[MACE-MPA-0 (machine-learned potential)] GaAlNP (space group Pmm2, No. 25) (remark: without LO-TO splitting): maximum zone-center phonon frequency (no LO-TO splitting) = 498 cm^-1
[PET-OMat-S (machine-learned potential)] Ru4Sn3Si (space group R3, No. 146) (remark: without LO-TO splitting): maximum zone-center phonon frequency (no LO-TO splitting) = 346 cm^-1
[PET-OMat-S+D3(BJ) (machine-learned potential)] Mg3P2 (space group P-3m1, No. 164) (remark: without LO-TO splitting): maximum zone-center phonon frequency (no LO-TO splitting) = 354 cm^-1
[PET-MAD-S 1.6 (machine-learned potential)] In2PSb (space group R3m, No. 160) (remark: without LO-TO splitting): maximum zone-center phonon frequency (no LO-TO splitting) = 297 cm^-1
[PBEsol] Al3GaO6 (space group R3, No. 146), pressurized to 12 GPa (remark: without LO-TO splitting): maximum zone-center phonon frequency (no LO-TO splitting) = 772 cm^-1
[PBEsol] BaCaTi2O6 (space group I-42m, No. 121) (remark: without LO-TO splitting): maximum zone-center phonon frequency (no LO-TO splitting) = 784 cm^-1
[PET-OMAD-S+D3(BJ) (machine-learned potential)] AgAlCl2Br2 (space group Cm) (remark: without LO-TO splitting): maximum zone-center phonon frequency (no LO-TO splitting) = 389 cm^-1
[MACE-MPA-0 (machine-learned potential)] Ba3ZrSn2O9 (space group P4/mmm, No. 123) (remark: without LO-TO splitting): maximum zone-center phonon frequency (no LO-TO splitting) = 657 cm^-1
[MACE-MPA-0 (machine-learned potential)] Na2ScTa2O8 (space group P4/mmm, No. 123) (remark: without LO-TO splitting): maximum zone-center phonon frequency (no LO-TO splitting) = 822 cm^-1
[r2SCAN] KNaH2S2 (space group Pm), -1.5% biaxial strain in the (001) plane, other dimensions held (remark: without LO-TO splitting): maximum zone-center phonon frequency (no LO-TO splitting) = 2650 cm^-1
[PBEsol] Cs2IBr (space group Fm-3m, No. 225), ε_biax = +1.6% in the (001) plane, all other strains zero (remark: without LO-TO splitting): maximum zone-center phonon frequency (no LO-TO splitting) = 66 cm^-1
[PBE] chalcopyrite AgAlSe2 (space group I-42d, No. 122), ε_biax = -4.5% in the (100) plane, all other strains zero (remark: without LO-TO splitting): maximum zone-center phonon frequency (no LO-TO splitting) = 382 cm^-1
[PBEsol] GaAlN2 (space group Pmc21, No. 26), under uniaxial strain of -3% in the [010] direction (remark: without LO-TO splitting): maximum zone-center phonon frequency (no LO-TO splitting) = 727 cm^-1
[PET-OMat-S (machine-learned potential)] cubic Li3Bi (space group Fm-3m) (remark: without LO-TO splitting): maximum zone-center phonon frequency (no LO-TO splitting) = 309 cm^-1
[LDA] MoSSe (space group P3m1, No. 156) (remark: without LO-TO splitting): maximum zone-center phonon frequency (no LO-TO splitting) = 394 cm^-1 [lab value: MoSSe (Janus 2H-type monolayer, P3m1): highest zone-centre phonon 441 cm⁻¹ (monolayer, 298 K, Raman)]
[PBEsol] CdZnTe2 (space group P3m1, No. 156) (remark: without LO-TO splitting): maximum zone-center phonon frequency (no LO-TO splitting) = 176 cm^-1